Debye temperature: calculated and measured

ThPt4Ge12 (Im-3). Calculations give 231 K with DFT (r2SCAN). Experiment gives 260 K (polycrystal, calorimetric, T^3 term of the normal-state heat capacity below 6 K).

Ta (Im-3m). Calculations give 254 K with DFT (PBE), 259.3 K with DFT-LDA and 255.5 K with DFT (r2SCAN). Experiment gives 245 K (bcc, 298 K).

Fe3Al2Si3 (P-1). Calculations give 719 K with DFT (r2SCAN). In the lab it is 640 K (polycrystal, 98% dense, from elastic constants, from ultrasonic sound velocities).

cubic CsPbCl3 (Pm-3m). Calculations give 153.3 K with DFT (PBE), 161.5 K with DFT (r2SCAN) and 157.2 K with DFT (PBEsol). Experiment gives 119 K (cubic perovskite, 323 K, from elastic constants, from Hill average velocities, pulse ultrasonic elastic constants).